First-principles data

When monoclinic MnNbI4Cl2 in C2, #5 is calculated with r²SCAN+U+rVV10 (remark: the magnetic order is undecided), the net magnetic moment μ is 0.5 μB per atom.
We ran r²SCAN+rVV10 on orthorhombic PaO2I in Cmcm, #63 and found that its atomic volume is 24 Å3/atom.
When trigonal BiAlTeO6 in P312, #149 is calculated with r2SCAN, the net magnetic moment μ is 0.0 μB per atom.
We ran HSE06 on orthorhombic LiOH in Ama2, #40 and found that its calculated energy band gap is 6.6 eV.
When rhombohedral Rh3Pb2Se2 in R-3m, #166 is calculated with r2SCAN, the heat of formation is -0.4 eV atom⁻¹.
We ran PBE on LaRhPtGa3 in P-6m2 and found that its ρ is 9.61 g cm⁻³, its E_hull (compound itself excluded from the hull) is 81 meV/atom, its E_coh is 4.64 eV atom⁻¹ and its electronic DOS g(EF) is 0.80 per eV per atom.
When monoclinic NaLu5C2O4 in C2/m, #12 is calculated with r2SCAN, the ρ is 10.03 g cm⁻³, the E_hull (compound itself excluded from the hull) is 24 meV/atom, the E_coh is 6.47 eV atom⁻¹ and the electronic DOS g(EF) is 0.02 per eV per atom.
We ran r2SCAN on monoclinic NbSbO4 in Cc, #9 and found that its net magnetic moment μ is 0.0 μB per atom.
When Cu2Cd Laves phase in P63/mmc, #194 is calculated with r2SCAN, the heat of formation is 0.0 eV atom⁻¹. In experiments on Cu2Cd (MgZn2 type (C14), P63/mmc), the formation enthalpy is -6.4 kJ/mol (298 K).
When cubic CuBe8C4 in Pm-3m, #221 is calculated with r²SCAN+rVV10, the heat of formation is 0.3 eV atom⁻¹.
When tetragonal CrCoB2 in I-4m2, #119 is calculated with PBE, the heat of formation is -0.5 eV atom⁻¹.
We ran PBE on vacancy-ordered double perovskite Cs2HfBr6 in Fm-3m, #225 and found that its calculated energy band gap is 3.3 eV.
We ran HSE06 on monoclinic ZrTiO4 in C2/m, #12 and found that its calculated smallest direct band-gap energy Eg,dir is 5.19 eV, its ρ is 4.25 g cm⁻³ and its E_hull (compound itself excluded from the hull) is 28 meV/atom. As measured, ZrTiO4 (alloy, Pbcn) has a band gap of 3.65 eV (diffuse reflectance at room temperature). As measured, ZrTiO4 (orthorhombic, Pbcn) has a density of 5.15 g/cm³ (theoretical density from unit cell).
When chalcopyrite AgGaS2 in I-42d, #122 is calculated with G₀W₀@r²SCAN, the calculated difference between the direct and fundamental G0W0 band gaps without excitonic effects is 0.00 eV.
When monoclinic MnB2O4 in C2/c, #15 is calculated with r²SCANh, the Eg (r2SCANh) is 5.22 eV and the ΔEg (smallest vertical gap minus band gap, r²SCANh) is 0.00 eV.
When thortveitite-type Cd2V2O7 is calculated with r2SCAN, the heat of formation is -2.2 eV atom⁻¹.
When monoclinic RbBi2F7 in C2/m, #12 is calculated with HSE06, the calculated smallest direct band-gap energy Eg,dir is 6.61 eV.
We ran r²SCAN+rVV10 on orthorhombic FeCoPt2 in Imm2, #44 and found that its ρ is 15.54 g cm⁻³, its E_hull (compound itself excluded from the hull) is 19 meV/atom, its E_coh is 5.81 eV atom⁻¹ and its electronic DOS g(EF) is 0.47 per eV per atom.
When tetragonal LiCu2AsSe4 in I-4, #82 is calculated with r²SCAN+rVV10, the atomic volume is 22 Å3/atom.
When orthorhombic SnICl in Pnma, #62 is calculated with optB86b-vdW, the calculated energy band gap is 2.3 eV.
When monoclinic Mg3Rh in C2/m, #12 is calculated with r2SCAN, the ρ is 4.02 g cm⁻³, the E_hull (compound itself excluded from the hull) is 18 meV/atom, the E_coh is 2.97 eV atom⁻¹ and the electronic DOS g(EF) is 0.34 per eV per atom.
We ran PBEsol on Na3BO3 in P-1 and found that its atomic volume is 12 Å3/atom. When Na3BO3 (P21/c) is measured, the volume is 12.18 Å³/atom (diffraction).
We ran r²SCAN+rVV10 on orthorhombic Rb3VCl5 in Cmcm, #63 and found that its largest site-resolved magnetic moment is 2.27 Bohr magnetons, its magnetization is 0.00 T and its energy of the lowest non-ferromagnetic order relative to the ferromagnetic state is -357 meV per magnetic atom.
We ran r²SCANh on orthorhombic Li3AlGeO5 in Pna21, #33 and found that its net magnetic moment μ is 0.0 μB per atom.
We ran r²SCAN+rVV10 on monoclinic Ag5Fe3In2S10 in Pm, #6 and found that its largest site-resolved magnetic moment is 3.44 Bohr magnetons, its magnetization is 0.00 T and its energy of the lowest non-ferromagnetic order relative to the ferromagnetic state is -402 meV per magnetic atom.
When KMo2F7 in P2/m is calculated with PBE, the ρ is 3.15 g cm⁻³, the E_hull (compound itself excluded from the hull) is 24 meV/atom and the E_coh is 4.58 eV atom⁻¹.
When rhombohedral MnPdC in R3m, #160 is calculated with r2SCAN, the heat of formation is 0.3 eV atom⁻¹.
We ran r2SCAN on monoclinic Hg4CdSeS4 in C2, #5 and found that its net magnetic moment μ is 0.0 μB per atom.
We ran r2SCAN on monoclinic AgBrCl in C2/m, #12 and found that its optical dielectric constant is 6.12.
We ran r2SCAN on beta-USi2 in P6/mmm, #191 and found that its heat of formation is -0.4 eV atom⁻¹. In experiments on USi2 (I41/amd), the formation enthalpy is -131 kJ/mol (direct-reaction calorimetry).
When K2CO3 in P63/mmc is calculated with HSE06, the atomic volume is 17 Å3/atom. Measurements on K2CO3 (P21/c) find a volume of 15.66 Å³/atom (diffraction).
When BiFeF6 in R-3 is calculated with r²SCAN+U, the ρ is 5.17 g cm⁻³ and the E_hull (compound itself excluded from the hull) is 54 meV/atom.